revPBE predicts that VO2 (vanadium dioxide) [I41/amd] (remark: doubtful: it includes the strain energy of another functional's geometry) has a relative energy vs. the I4/mmm polymorph of 116.3 meV per atom.
LDA gives Pb2BiTaO6 [Amm2] a cell volume per atom of 16 Å³/atom.
revTPSS gives In3GaO6 [R3] (+1% biaxial strain in the (0001) plane) a calculated direct gap Eg,dir of 1.197 eV.
PBEsol gives 27R-silicon carbide (under uniaxial strain of +4.5% in the [0001] direction) a cell volume per atom of 11 Å³/atom. Experimentally, unstrained SiC (27-layer polytype, R3m) has a volume of 10.34 Å³/atom (diffraction).
revPBE+D3(BJ) gives Ca2F6Sr [P-3m1] a cell volume per atom of 15 Å³/atom.
r2SCAN predicts that AlCuNi [P3m1] has a cell volume per atom of 12 Å³/atom.
LDA gives rock-salt silver chloride [Fm-3m] a cell volume per atom of 20 Å³/atom. As measured, it has a volume of 21.33 Å³/atom (diffraction).
rev-vdW-DF2 predicts that Au4Br2ClN3 [C2] (under uniaxial strain of -3% in the [100] direction) has a N(E) within ~0.2 eV of EF of 0.192 states/eV per atom.
r2SCAN+D3(BJ) predicts that B2InN2Sb [P3m1] has a cell volume per atom of 12 Å³/atom.
PBE predicts that AlCu2GaSe4 [I-4] (under uniaxial strain of +3% in the [100] direction) has an electron band mass of 0.08 m_e.
LAK gives AgCo3 [I4/mmm] (ferromagnetic order) (remark: doubtful: it includes the strain energy of another functional's geometry) a formation energy from the elements of 0.4 eV per atom.
PBEsol gives B4Fe2NiPt [Pm] ((001) plane strained biaxially by -3%, remaining dimensions unchanged) a N(E) within ~0.2 eV of EF of 0.361 states/eV per atom, a spin polarization near EF of -38.71 %, a highest spin moment of any atom of 0.463 μB, a strain energy Es of 36.74 meV per atom and an average of the two in-plane principal stresses (tension taken as positive) of -24.96 GPa.
rev-vdW-DF2 predicts that Ge3S4Sn [Pm] (remark: doubtful) has an electron band mass of 0.25 m_e.
EAM (force field) gives Co2Ni5Pt [P4/mmm] a cell volume per atom of 11 Å³/atom.
PBEsol gives BiCl6CsRbTl [F-43m] a calculated electronic band gap of 1.6 eV.
PBE gives Sb2TiAlO6 [Pmm2] a magnetic moment of 0.1 Bohr magnetons per atom.